Experimentally, CrCl2 (Pnnm) has a volume of 22.88 Å³/atom (diffraction). According to r²SCAN+rVV10, CrCl2 [P21/c] has a mean atomic volume of 22.7 A^3/atom. Measurements on MnInO3 (hexagonal manganite, P63cm) find an ordered moment of 3.25 μB (for Mn, 1.5 K, neutron powder diffraction). At the GGA-PBE level, MnInO3 [Pnma] shows a largest site-resolved magnetic moment of 3.29 Bohr magnetons, a saturation magnetic polarisation Js of 0.84 T, a spin polarization ratio at the Fermi energy (absolute value) of 92 % and an energy of the lowest non-ferromagnetic order relative to the ferromagnetic state of 5 meV per magnetic atom. At the r2SCAN meta-GGA level, CuMnO(SO4) [C2/m] shows a D_calc of 3.72 g cm⁻³, an energy relative to the most stable decomposition products of 50 meV atom⁻¹ and a cohesive energy per atom of 4.47 eV per atom. According to HSE06 hybrid DFT, Li5CuTe3 [Imm2] has a theoretical minimum vertical gap between the valence and conduction bands of 2.89 eV. At the r2SCAN meta-GGA level, KAuSb [Cmcm] (metal: K, role: anode) shows an average voltage vs. K down to 0.05 V of 0.40 V, a K storage capacity down to 0.05 V of 275 mAh/g and a volume change on K uptake down to 0.05 V of 174 %. According to GW (G0W0 from r²SCAN), AcAgO2 [R-3m] has a theoretical Eg of 4.26 eV. According to r2SCAN meta-GGA, Li3RuO4 [P4122] has a D_calc of 4.36 g cm⁻³, an energy relative to the most stable decomposition products of -23 meV atom⁻¹ and a cohesive energy per atom of 4.61 eV per atom. According to r²SCAN+U, CdFeO3 [P-1] has a magnetic moment per atom of 0.00 μB/atom. Experiment gives Ni3CdN (Pm-3m) a volume of 11.40 Å³/atom (diffraction). At the r2SCAN meta-GGA level, antiperovskite Ni3CdN shows a mean atomic volume of 11.1 A^3/atom. According to r2SCAN meta-GGA, Ca2LuCu4 [R-3m] has a magnetic moment per atom of 0.00 μB/atom. According to HSE06 hybrid DFT, LiIO4 [P2/c] has a theoretical Eg of 3.21 eV. According to r²SCAN+rVV10, LiAg2VO4 [I-4] has a mean atomic volume of 12.9 A^3/atom.